First-principles data

compound, symmetry, method, result, experimental value
tetragonal CdSnSb2, I-42d, r2SCAN+rVV10, density 5.73 g/cm3; signed distance to the hull of all other phases (positive above) -5 meV atom⁻¹; cohesive energy per atom 2.65 eV per atom, -
titanite-type CaAlTaO5, -, DFT (PBEsol), atomic volume 12.6 A^3/atom, "CaAlTaO5 (P21/c): volume 12.47 Å³/atom (170 K, diffraction)"
rhombohedral Sb2S3, R-3m, HSE06+D3, calculated minimum vertical gap between the valence and conduction bands 0.59 eV; calculated band gap in the presence of spin-orbit coupling 0.48 eV; density 4.90 g/cm3; signed distance to the hull of all other phases (positive above) 87 meV atom⁻¹, "Sb2S3 (Pnma): smallest direct gap 1.72 eV (single crystal, optical absorption), band gap 1.78 eV (direct); Sb2S3 (stibnite, Pnma): density 4.63 g/cm³ (calculated from X-ray cell)"
Y5Ga2Sb, I4/mcm, r2SCAN meta-GGA, calculated band gap 0.00 eV, -